In experiments on CdS (P63mc), the electron affinity is 4.8 eV (single crystal, photoemission). In experiments on CdS (phase not stated), the ionisation energy is 6.7 eV (single crystal, (110) face, 1x1 surface). Calculations on the (110) face of cubic CdS (space group F-43m) with r2SCAN+rVV10 yield an electron affinity E_ea calculated with a semilocal XC functional of 4.78 eV and a semilocal ionisation potential IP = E_vac − E_V of 6.29 eV.
Calculations on the (01-1) face of NaBaAl3N4 (space group P-1) with r²SCAN (remark: about 1.2 eV more on a face of like energy) yield an electron affinity E_ea calculated with a semilocal XC functional of -0.69 eV and a semilocal ionisation potential IP = E_vac − E_V of 2.46 eV.
As measured, Si3N4 (amorphous) has an electron affinity of 2.1 eV. Calculations on the (11-20) face of β-Si3N4 with r²SCAN yield an electron affinity E_ea calculated with a semilocal XC functional of 1.06 eV and a semilocal ionisation potential IP = E_vac − E_V of 6.06 eV.
With r2SCAN+rVV10, we obtain for the (010) face of BaCu2TiS4 (space group Ama2) an electron affinity E_ea calculated with a semilocal XC functional of 2.74 eV and a semilocal ionisation potential IP = E_vac − E_V of 4.35 eV.
Calculations on the (001) face of Cs4Na3CaSbTe3 (space group P21/m) with r2SCAN+rVV10 yield an electron affinity E_ea calculated with a semilocal XC functional of 0.44 eV and a semilocal ionisation potential IP = E_vac − E_V of 2.26 eV.
With r2SCAN+rVV10, we obtain for the (001) face of CuGe12Si16P3 (space group P1) an electron affinity E_ea calculated with a semilocal XC functional of 4.56 eV and a semilocal ionisation potential IP = E_vac − E_V of 4.80 eV.
Calculations on the (0001) face of Cu3PO4 (space group P-3m1) with r2SCAN+rVV10 yield an electron affinity E_ea calculated with a semilocal XC functional of 4.35 eV and a semilocal ionisation potential IP = E_vac − E_V of 4.99 eV.
Calculations on the (100) face of Sn3O4 (space group P21/c) with r2SCAN+rVV10 yield an electron affinity E_ea calculated with a semilocal XC functional of 3.20 eV and a semilocal ionisation potential IP = E_vac − E_V of 5.28 eV.